Computed values

crystal & space group & case & functional & remark & result & measured \\
\hline
YTa3N6 & P21/m & P substituting for N (site 6 of 6), 1 in 24 & HSE06 & - & calculated maximum bandgap in the neighbourhood of the Fermi energy 1.032 eV; calculated electronic gap between occupied and empty levels 1.032 eV & - \\
stannite Cu$_{2}$ZnSiS$_{4}$ & No. 121 & - & DD-RSH-CAM & - & calculated maximum bandgap in the neighbourhood of the Fermi energy 3.179 eV; calculated electronic gap between occupied and empty levels 3.179 eV & Cu2ZnSiS4 (phase not stated): optical gap 3.25 eV (300 K, unpolarized, absorption) \\
Pb$_{2}$PdCl$_{6}$ & No. 14 & - & TASK & doubtful & calculated maximum bandgap in the neighbourhood of the Fermi energy 2.170 eV & - \\
GeCu$_{2}$O$_{4}$ & No. 15 & - & SCAN0 & - & calculated maximum bandgap in the neighbourhood of the Fermi energy 4.841 eV; calculated electronic gap between occupied and empty levels 4.841 eV; maximum spin magnetic moment on a single atom 0.791 μB & GeCu2O4 (I41/amd): ordered moment 0.89 μB (for Cu, 2 K, neutron powder diffraction) \\
GeSiO$_{4}$ & No. 113 & neutral missing silicon atom (v$_{\mathrm{Si}}$), 24-atom cell & B3LYP & doubtful: the moment doesn't fit the electron count, so bands are partly filled on this k-mesh & calculated maximum bandgap in the neighbourhood of the Fermi energy 3.513 eV; calculated electronic gap between occupied and empty levels 0.000 eV; total spin moment per cell 3.75 μB; maximum spin magnetic moment on a single atom 0.566 μB & - \\
MnCN$_{2}$ & No. 166 & phosphorus dopant on a nitrogen site (P$_{\mathrm{N}}$), 1 in 16 & DD-RSH-CAM & - & calculated maximum bandgap in the neighbourhood of the Fermi energy 3.299 eV; calculated electronic gap between occupied and empty levels 3.299 eV; total spin moment per cell 0.000 μB; maximum spin magnetic moment on a single atom 4.640 μB & undoped MnCN2 (R-3m): band gap 3.4 eV (powder, 295 K, N K-edge X-ray emission and absorption) \\
KNaTeBr6 & P312 & neutral Na interstitial, 27-atom cell & HSE06 & - & calculated maximum bandgap in the neighbourhood of the Fermi energy 2.471 eV; calculated electronic gap between occupied and empty levels 0.000 eV; total spin moment per cell 0.999 μB; maximum spin magnetic moment on a single atom 0.183 μB & - \\
Ga8P7As & R3 & neutral Ga vacancy (site 4 of 4), 32-atom cell & HSE06 & - & calculated maximum bandgap in the neighbourhood of the Fermi energy 0.408 eV; calculated electronic gap between occupied and empty levels 0.000 eV & - \\
Cd$_{3}$Zn$_{4}$S$_{7}$ & No. 8 & - & PBEsol & - & calculated maximum bandgap in the neighbourhood of the Fermi energy 1.439 eV; calculated electronic gap between occupied and empty levels 1.439 eV & - \\
KHSeO$_{3}$ & No. 2 & - & HSE06 & - & calculated maximum bandgap in the neighbourhood of the Fermi energy 5.847 eV; calculated electronic gap between occupied and empty levels 5.847 eV & - \\
BaMoO$_{4}$ & No. 15 & germanium dopant on a molybdenum site (Ge$_{\mathrm{Mo}}$), 1 in 4 & DD-r2SCANH & doubtful & calculated maximum bandgap in the neighbourhood of the Fermi energy 3.393 eV & undoped BaMoO4 (scheelite, I41/a): optical gap 4.3 eV (powder, solid-state synthesis at 900 C, crystallite size 154 nm, UV-Vis absorption) \\
RbNaZnS$_{2}$ & No. 15 & silver dopant on a zinc site (Ag$_{\mathrm{Zn}}$), 1 in 6 & DSH & - & calculated maximum bandgap in the neighbourhood of the Fermi energy 2.192 eV; calculated electronic gap between occupied and empty levels 1.793 eV; total spin moment per cell 1 μB; maximum spin magnetic moment on a single atom 0.222 μB & - \\